{"compound": "Cs2MoTlF6", "space_group": "Fm-3m", "method": "GGA-PBE", "density [g/cm3]": 5.168, "mean NN distance [angstrom]": 2.401, "a-axis length [angstrom]": 9.562, "mean bond length between the Tl site and its 6 nearest neighbours [angstrom]": 2.707, "experiment": "density = 5.32 g/cm³ (elpasolite, powder), a = 9.39 Å (elpasolite, powder diffraction)"}
{"compound": "orthorhombic ordered MgSn0.5Si0.5N2", "space_group": "#39", "method": "DFT-LDA", "remark": "doubtful: the cell isn't fully relaxed", "hole effective mass (harmonic mean over directions) [m_0]": 0.971, "energy relative to the I-4 ordering [meV per atom]": 44.69}
{"compound": "orthorhombic magnesium tin vanadium oxide MgSnV2O8", "space_group": "#38", "method": "GGA-PBEsol", "remark": "doubtful", "hole effective mass (harmonic mean over directions) [m_0]": 1.466}
{"compound": "monoclinic GST", "space_group": "#8", "system": "+2% (001) biaxial strain", "method": "GGA-PBEsol", "remark": "doubtful", "E_strain [meV per atom]": 7.037}
{"compound": "trigonal Nb1 Re1 S3 Se1", "space_group": "#156", "method": "rev-vdW-DF2", "N(E) within ~0.2 eV of E_F [states/eV per atom]": 0.763}
{"compound": "hexagonal lutetium monotelluride", "space_group": "#187", "method": "PET-OMat-S (machine-learned potential)", "mean atomic volume [Å³ per atom]": 28, "experiment": "LuTe (Fm-3m): volume = 26.48 Å³/atom (diffraction)"}
{"compound": "perovskite potassium tantalate", "system": "+0.8% (111) biaxial strain", "method": "r²SCAN", "remark": "without LO-TO splitting", "ω_max(Γ) [cm⁻¹]": 526, "experiment": "unstrained KTaO3 (cubic perovskite, Pm-3m): highest zone-centre phonon = 838 cm⁻¹ (295 K, infrared reflectance)"}
{"compound": "monoclinic ordered Sn0.25Ge0.25Si0.5O2", "space_group": "#6", "system": "-2.25% (100) biaxial strain", "method": "r²SCAN", "calculated bandgap [eV]": 3.5}
{"compound": "tetragonal ordered LaAg2Mg0.5Cd0.5", "space_group": "#123", "method": "PET-MAD-S 1.6 (machine-learned potential)", "formation enthalpy [eV atom⁻¹]": -0.3}
{"compound": "ZnSiN2", "space_group": "R3m", "method": "DFT-LDA", "mean atomic volume [Å³ per atom]": 10}
{"compound": "tetragonal ordered In0.5Al0.5Sb", "space_group": "#115", "system": "[001]–[110] shear strain: +3%", "method": "DFT-LDA", "remark": "without LO-TO splitting", "ω_max(Γ) [cm⁻¹]": 313}
{"compound": "rhombohedral ordered LiCd0.5Zn0.5F3", "space_group": "#146", "method": "WC", "calculated bandgap [eV]": 4.0}